Computed values

DFT (r2SCAN) predicts that NaV3O7 [Pnma] has a ΔE_f of -2.55 eV atom⁻¹.
DFT (r2SCAN) predicts that Sm5Tl2 [C2/c] has a shear modulus of 17 GPa and an E-modulus of 45 GPa.
r2SCAN+rVV10 gives NaBiSeS [C2/m] a ΔE_f of -0.85 eV atom⁻¹.
an estimate of Ce³⁺'s light (r2SCAN+U ΔSCF and a learned potential's force constants) predicts that CaZnF4 [I41/a] has an estimated Ce³⁺ Stokes shift of 0.17 eV and an estimated bandwidth of each component of the Ce³⁺ emission doublet at room temperature of 165 meV.
DFT (r2SCAN) predicts that P at an interstitial site (P_i) in Ca5Ni2Sb [I4/mcm] has a net cell magnetic moment change ΔM for one added P atom of 0.00 μB.
r2SCAN+U predicts that Ti2VO4 [Fdd2] has a density ρ of 4.71 g/cm3 and an energy relative to the most stable decomposition products of 49 meV/atom.
DFT (r2SCAN) gives the (100) surface of La3Pd6Ga2 [Im-3m] a surface energy per unit area of 1.17 J/m2.
RPBE gives the (0001) facet of NiNb3S6 [P6_322] a RPBE molecular adsorption energy of CO2 of -0.13 eV.
hybrid DFT (HSE06) predicts that Na2AgP [Cmcm] has a calculated energy band gap of 1.27 eV.
r2SCAN+rVV10 predicts that Sc4Bi3Se [Cmmm] has a volume per atom of 25.1 A^3/atom.
DFT (r2SCAN) gives a neutral N-site vacancy (VN) in Hf4InN2 [Cmcm] (N-rich) an energy of formation of 4.00 eV.
QSGW gives wurtz-stannite Ag2CdSiS4 a calculated energy band gap of 2.99 eV. Measurements on Ag2CdSiS4 (Pmn21) find a band gap of 2.56 eV (powder, diffuse reflectance).